PBEsol+SOC gives Ni₂Bi (Fd-3m, cubic) an electronic density of states near the Fermi level (within about 0.2 eV) of 0.894 states/eV per atom, a highest spin magnetic moment among all atomic sites of 0.347 μ_B and a maximum magnitude of the site-projected orbital moment of 0.037 μ_B. LC-ωPBE gives ScCuSnS₃ (Cmc2₁, orthorhombic) a theoretical energy band gap of 6.19 eV. HSE06 gives Ag₂CO₃ (P2₁/m, monoclinic) a V/N of 13.7 A^3/atom. Experiment gives it a volume of 12.57 Å³/atom (diffraction). MACE-MPA-0 (machine-learned potential) gives Ca4MgZnO6 (C2/m) a shear sound speed (polycrystalline) of 4.003 km/s and a Debye temperature (elastic) of 570.1 K. SevenNet-0 (machine-learned potential) predicts that HfTiWC₂ (R3m, rhombohedral) has a B_0 of 268 GPa. PBEsol predicts that Sc2Al3Ge (R-3m) has a B_0 of 94 GPa. PBEsol gives PdSO₄ (C2/c, monoclinic) a B_0 of 27 GPa. r2SCAN gives Zr₃NiO (Cmcm, orthorhombic) (-0.75% biaxial strain in the (010) plane) (remark: without LO-TO splitting) an ω_max(Γ) of 421 1/cm. r2SCAN gives Ba2FeO3 (Immm) a net magnetization of 0.66 μB/atom. r2SCAN gives Ti₂AgNiAl₂ (P-6m2, hexagonal) a (ρλ)_c of 4.362 10⁻¹⁶ Ω m². PBEsol predicts that Mg2Zn2S3Se (Pm) has a V/N of 21.7 A^3/atom. evGW0@r²SCAN gives SrMgS₂O₈ (R-3, rhombohedral) a theoretical smallest direct gap of 9.806 eV. MS-PBEl predicts that AgBPbO₄ (I-4, tetragonal) has a formation energy of -1.07 eV/atom. SevenNet-0 (machine-learned potential) gives ScAgSe2 (P3m1) an elastic stiffness constant C44 of 5.74 GPa, a Poisson's ratio (Voigt–Reuss–Hill average) of 0.400, an aggregate compressional wave velocity V_P of 3.585 km/s, a shear sound speed (polycrystalline) of 1.462 km/s and a Debye temperature (elastic) of 170.0 K. HSE06 predicts that Ru₃Si₂ (P-3m1, trigonal) (remark: doubtful: it includes the strain energy of another functional's geometry) has a formation energy of -0.41 eV/atom. LDA predicts that ScGa₂N₃ (Cmc2₁, orthorhombic) (remark: doubtful: it includes the strain energy of another functional's geometry) has a formation energy of -1.33 eV/atom.